Computed values

tetragonal MoRu2Al [P4/mmm]; HSE06 hybrid DFT; D(E) averaged from about 0.2 eV below to about 0.2 eV above EF: 0.407 states/eV per atom; mean Fermi velocity ⟨vF⟩: 6.945 10⁵ m/s
monoclinic Rb2PdHg2Cl8 [C2/m], +2.25% shear strain between [010] and [001]; HSE06 hybrid DFT; computed smallest direct gap: 3.391 eV
SrSiF6 [Fm-3m], on the lattice of SrTiF6; r2SCAN meta-GGA (remark: without LO-TO splitting); highest Γ-point phonon frequency: 659 cm⁻¹
orthorhombic CuSn2 [Pnnm]; DFT-LDA (remark: doubtful: it includes the strain energy of another functional's geometry); ΔHf: 0.04 eV/atom
rhombohedral AlBN2 [R3m], at 4.5 GPa; DFT (PBEsol); mean atomic volume: 8.1 A^3/atom
orthorhombic TiWPtAl3 [Amm2]; DFT (PBEsol); ΔHf: -0.48 eV/atom
NaLiO2 [P-6m2]; DFT (PBEsol); ΔHf: -1.05 eV/atom
Rb2ZrCl4Br2 [I4/mmm]; r2SCAN meta-GGA; computed smallest direct gap: 3.522 eV; vs observed: Rb2ZrCl4Br2 (alloy, Fm-3m): optical gap 3.78 eV (optical band gap)
2H-ZnS, +2% biaxial strain in the (10-10) plane, other dimensions held; v2-sregTM; computed smallest direct gap: 2.216 eV; vs observed: unstrained ZnS (2H, P63mc): band gap 3.91 eV (2 K, gap at Gamma)
trigonal ordered Mg0.5Hg0.5S0.25Se0.75 [P3m1]; HSE06 hybrid DFT; computed smallest direct gap: 1.027 eV; hole conductivity effective mass (directional harmonic mean): 0.321 m₀
CaF2 [Fm-3m], -1.5% uniaxial strain along [111]; GW (G0W0@r²SCAN); computed smallest direct gap: 11.17 eV; vs observed: unstrained CaF2 (Fm-3m): smallest direct gap 12.1 eV (far-UV reflectance)
monoclinic Sb2S5 [C2/c]; r2SCAN meta-GGA; lowest optical phonon frequency at Γ (imaginary shown as negative): 48.50 cm⁻¹